Calculated properties

Q: What does DFT-r2SCAN give for Sc3PtN in Cmcm?
A: The binding energy per atom relative to free atoms (SOC included) is 5.79 eV atom⁻¹.

Q: What does DFT-r2SCAN give for LaAuSn in P6_3mc?
A: The single-crystal elastic constant C11 is 146 GPa, the single-crystal elastic constant C12 is 69.3 GPa, the single-crystal elastic constant C13 is 55.4 GPa, the single-crystal elastic constant C33 is 69.9 GPa and the single-crystal elastic constant C44 is 47.7 GPa.

Q: What does r2SCAN+SOC give for TiV6Cr2 in C2/m?
A: The orbital moment μ_L of Ti for b-axis magnetisation is -0.001 μB, the orbital moment μ_L of Cr for b-axis magnetisation is -0.005 μB, the Ti orbital moment for magnetization along [203] is -0.003 μB and the Cr orbital moment for magnetization along [203] is -0.005 μB.

Task: estimate the DFT-r2SCAN result for B1 AgF.
Answer: minimum Ag–F interatomic distance 2.46 Å

Q: What does r2SCAN+rVV10 give for Tl4TeS in C2/c?
A: The mean atomic volume is 31 Å³/atom.

Task: estimate the DFT-r2SCAN result for PdTi4S8 in R-3m.
Answer: Pd 4d partial density of states at the Fermi level per eV per Pd atom 0.78, Ti 3d partial density of states at the Fermi level per eV per Ti atom 0.76 and S 3p partial density of states at the Fermi level per eV per S atom 0.12

Q: What does DFT-r2SCAN give for SrCaAgZn in Amm2?
A: The average Sr Bader charge is 1.27 e, the average Ca Bader charge is 1.30 e, the average Ag Bader charge is -1.43 e and the average Zn Bader charge is -1.14 e.

Task: estimate the r2SCAN+rVV10 result for NaIn2PuBr6 in R3.
Answer: n-type DOS effective mass 9.9 m₀, 300 K effective density of conduction-band states N_C 7.8e+20 cm^-3, gap to the next-higher conduction band in the same spin channel 0.00 eV, energy separation to the opposite-spin conduction band minimum 1.65 eV, hole density-of-states effective mass 18 m₀ and N_v at 300 K 2e+21 cm^-3

Task: estimate the DFT-r2SCAN result for WFe22B6 in F-43m.
Answer: calculated band gap including spin-orbit coupling 0.00 eV

Task: estimate the DFT-r2SCAN result for LaFeAsO in P4/nmm.
Answer: mean atomic volume 18 Å³/atom
In the lab, LaFeAsO (P4/nmm) shows a volume of 17.79 Å³/atom (diffraction).

Q: What does r2SCAN+rVV10 give for MnIrTe4 in P2/m?
A: The ρ × λ (worst axis) is 54.2 ×10⁻¹⁶ Ω m².

Q: What does DFT-r2SCAN give for Zn5Al in C2/m?
A: The ⟨V_Bader⟩(Zn) is 15.0 Å3 and the ⟨V_Bader⟩(Al) is 13.0 Å3.

Task: estimate the DFT-r2SCAN result for PbO in P2_12_12_1.
Answer: hull distance 75 meV atom⁻¹, cohesion energy 4.00 eV atom⁻¹, volumetric mass density 9.36 g/cm³ and formation energy E_f calculated with spin–orbit coupling (SOC) -1.057 eV atom⁻¹
When PbO (phase not stated) is measured, the cohesive energy is 661.5 kJ/mol (298 K) and the formation enthalpy is -217.32 kJ/mol (298.15 K). When PbO (tetragonal, P4/nmm) is measured, the density is 9.355 g/cm³.

Q: What does DFT-r2SCAN give for Sc4SeS2 in R-3m (remark: metallic, and in good metals electrons carry most of the heat)?
A: The bulk/shear modulus ratio is 1.83, the v_l is 6.22 km/s, the transverse speed of sound is 3.50 km/s, the mean sound velocity v_m is 3.89 km/s, the T_Debye is 428 K and the κ_min is 1.0 W/(m K).

Q: What does DFT-r2SCAN give for CaRuO3 in Pnma?
A: The local magnetic moment on Ru is 1.14 μB.

Task: estimate the DFT-r2SCAN result for LaMg4Cu in Pmma.
Answer: ε_1 at 633 nm -13 and imaginary permittivity ε″ at 633 nm 20

Q: What does DFT-r2SCAN give for YRu2B2 in I4/mmm?
A: The ρ × λ (worst axis) is 28.1 ×10⁻¹⁶ Ω m².

Task: estimate the DFT-r2SCAN result for BaAuSbTe3 in P21/m.
Answer: r²SCAN bandgap excluding SOC 0.49 eV

Task: estimate the r2SCAN+rVV10 result for Ca2MgSnCl8 in P2/m.
Answer: ⟨V_Bader⟩(Ca) 13.2 Å3, ⟨V_Bader⟩(Mg) 5.7 Å3, ⟨V_Bader⟩(Sn) 22.4 Å3 and ⟨V_Bader⟩(Cl) 32.6 Å3

Q: What does DFT-r2SCAN give for Y2IrPd3Ga4 in P-4m2?
A: The absorption cross section per unit volume of a small sphere in water from 400 to 700 nm is 26 μm²/μm³ and the absorption cross section per unit volume of a small sphere in water from 700 to 1350 nm is 5.3 μm²/μm³.

Q: What does DFT-r2SCAN give for Fe4Co in I4/m?
A: The unscreened Drude ħω_p is 6.26 eV, the smallest eigenvalue of the unscreened plasma frequency tensor is 6.19 eV, the lowest-energy plasmon is 7.03 eV, the plasmonic figure of merit −ε′/ε″ at 633 nm is 0.10, the solar absorptance of an opaque sample is 38 % and the luminous transmittance T_lum for a 10 nm thin film is 25 %.

Q: What does DFT-r2SCAN give for NdC6N9 in Cmcm?
A: The single-crystal elastic constant C11 is 146 GPa, the single-crystal elastic constant C12 is 32.1 GPa, the single-crystal elastic constant C13 is 38.3 GPa, the single-crystal elastic constant C22 is 39.5 GPa, the single-crystal elastic constant C23 is 9.7 GPa and the single-crystal elastic constant C33 is 36.3 GPa.

Q: What does DFT-r2SCAN give for Ag2CuRhO4 in P2/m?
A: The mean atomic volume is 12 Å³/atom.

Q: What does r2SCAN+U shifted to the HSE06 gap give for NiCr(PO4)2 in P1?
A: The calculated offset of the absorption onset above the band gap is 0.03 eV, the photon energy at which the direct absorption coefficient reaches 10 μm⁻¹ is 1.17 eV, the α_dir(589 nm) is 16 per μm and the limiting efficiency of a 0.5-micrometre-thick solar cell based on the direct absorption spectrum is 30.0 %.

Task: estimate the DFT-r2SCAN result for NaLi2SbCl6 in R3.
Answer: electron mass m* in the basal (ab) plane 1.3 m₀ and electron effective mass along c 2.1 m₀

Q: What does DFT-r2SCAN give for LaSc5In4 in P4/mmm?
A: The shear modulus G is 28.4 GPa, the E-modulus is 73.5 GPa, the lateral contraction ratio ν is 0.29, the volumetric mass density is 5.73 g/cm³, the hydrostatic bulk modulus is 58.9 GPa and the universal anisotropy factor A_U is 4.6.

Q: What does r2SCAN+U give for Mg30MnTiO32 in P4/mmm?
A: The hull distance is 31 meV atom⁻¹ and the volumetric mass density is 3.70 g/cm³.

Q: What does r2SCAN+U give for Ca3Cr2O7 in Cmc21?
A: The spacing between the uppermost valence band and the next one of like spin is 0.00 eV.

Q: What does DFT-r2SCAN give for Tl2HgF4 in Cmmm?
A: The energy spacing of the two uppermost valence bands is 0.97 eV.

Task: estimate the DFT-r2SCAN result for SrScIrO6 in P312.
Answer: mean atomic volume 14 Å³/atom

Q: What does DFT-r2SCAN give for Nb4GaC2N in P-6m2?
A: The minimum Nb–C interatomic distance is 2.15 Å, the minimum Nb–N interatomic distance is 2.31 Å and the minimum Nb–Ga interatomic distance is 2.86 Å.

Task: estimate the DFT-r2SCAN result for Au5Zn7 in C2/m.
Answer: width of the hyperbolic frequency range 0.00 eV and ⟨ε_2^inter⟩ (800–2500 nm) 54